First-principles data

* RuPtRhAl3 [Amm2]: GGA-PBEsol longitudinal wave velocity of the polycrystalline aggregate 5.628 km/s, transverse wave speed cT in a polycrystalline solid 3.081 km/s, Debye temperature derived from elastic moduli 424.2 K
* potassium barium tin iodide (K2BaSnI6) [No. 146]: DD-r²SCANH calculated electronic band gap 4.5 eV
* orthorhombic tridymite (silicon(IV) oxide) [No. 20], at 4.5 GPa: GGA-PBEsol atomic volume 13 Å^3/atom; vs expt.: SiO2 (C2221) at ambient pressure: volume = 15.08 Å³/atom (diffraction)
* AgPd [P3m1]: r²SCAN+SOC calculated electronic band gap 0.0 eV